PBE+D3(BJ) run on MoSTe in P-3m1, Se_{S} center, substituted fraction x = 1/8 finished: lattice constant a = 3.322 Å, lattice constant c = 12.96 Å, mean distance from the doped site to its 3 nearest neighbours = 2.540 Å, change in volume per atom = 0.835 %
DFT-PBE run on Ta2O5 in Pmmn, N substituting for O (site 3 of 3), 10% N finished: lattice constant a = 3.862 Å, lattice constant b = 13.28 Å, lattice constant c = 3.906 Å, mean distance from the doped site to its 2 nearest neighbours = 1.949 Å, change in volume per atom = 0.965 %
DFT-PBEsol run on Ti2CO in R-3m, N_{C} center, substituted fraction x = 1/7 finished: lattice constant a = 3.000 Å, lattice constant c = 14.99 Å, mean distance from the doped site to its 6 nearest neighbours = 2.072 Å, change in volume per atom = -0.458 %
DFT-PBE run on SnSi2CGe2 in P3m1, Ga_{Sn} center (4-fold site), substituted fraction x = 1/6 finished: lattice constant a = 3.779 Å, change in volume per atom = -1.818 %
DFT-PBE run on In3Ga3As5Sb in Pm finished: lattice constant a = 7.426 Å, lattice constant b = 4.276 Å, lattice constant c = 10.46 Å, density = 5.248 g/cm³, mean distance to the nearest neighbour = 2.570 Å, β of the conventional cell = 90.41 °
DFT-PBEsol run on InSb3Se3Te3, 2D sheet finished: lattice constant a = 4.118 Å, lattice constant b = 7.099 Å, mean distance to the nearest neighbour = 2.835 Å, height between the outermost atoms = 7.240 Å, mean distance from Te to its 3 nearest neighbours = 3.033 Å
DFT-PBEsol run on Mg3RuC4 in Immm finished: lattice constant a = 3.409 Å, lattice constant b = 4.453 Å, lattice constant c = 11.64 Å, density = 4.174 g/cm³, mean distance to the nearest neighbour = 1.809 Å, shortest distance between two atoms = 1.348 Å
DFT-PBEsol run on ScInN2 in C2/m, O_{N} center (next to 2 In and 4 Sc), substituted fraction x = 1/16 finished: lattice constant a = 10.69 Å, lattice constant b = 3.227 Å, lattice constant c = 5.584 Å, mean distance from the doped site to its 6 nearest neighbours = 2.327 Å, change in volume per atom = 0.119 %
DFT (r2SCAN) run on MgHfB4 in Pmmm, Ag substituting for Mg, 1 in 4 finished: lattice constant a = 3.123 Å, lattice constant b = 3.507 Å, lattice constant c = 5.355 Å, mean distance from the doped site to its 12 nearest neighbours = 2.558 Å, change in volume per atom = 0.776 %
DFT-PBEsol run on wurtzite zinc(II) selenide, Mg_{Zn} center, substituted fraction x = 1/18 finished: lattice constant a = 3.992 Å, lattice constant c = 6.557 Å, mean distance from the doped site to its 4 nearest neighbours = 2.541 Å, change in volume per atom = 0.923 %
DFT-PBEsol run on YAlN2 in P3m1 finished: lattice constant a = 3.444 Å, lattice constant c = 10.91 Å, density = 4.262 g/cm³, mean distance to the nearest neighbour = 1.999 Å, shortest distance between two atoms = 1.866 Å
DFT-PBEsol run on silicon dioxide in C2, Al_{Si} center (site 3 of 4), Al doping level: 25% finished: lattice constant a = 7.988 Å, lattice constant b = 12.12 Å, lattice constant c = 4.945 Å, mean distance from the doped site to its 4 nearest neighbours = 1.748 Å, change in volume per atom = 6.276 %
DFT-PBEsol run on HfZr2N3 in P-3m1 finished: lattice constant a = 3.205 Å, lattice constant c = 7.868 Å
DFT (LDA) run on Ti4Si3Ge in Cmmm, Sc_{Ti} center (site 1 of 2), Sc doping level: 25% finished: lattice constant a = 7.537 Å, lattice constant b = 8.305 Å, lattice constant c = 3.758 Å, mean distance from the doped site to its 12 nearest neighbours = 2.804 Å, change in volume per atom = 4.133 %
DFT (r2SCAN) run on TiPtSi in Pnma finished: lattice constant a = 6.357 Å, lattice constant b = 3.794 Å, lattice constant c = 7.351 Å; vs experiment: a = 6.335, b = 3.801, c = 7.336 Å (powder XRD, on the paper's own axes)
DFT-PBEsol run on Ag5CuSn2 in Pmm2 finished: lattice constant a = 4.688 Å, lattice constant b = 5.808 Å, lattice constant c = 5.141 Å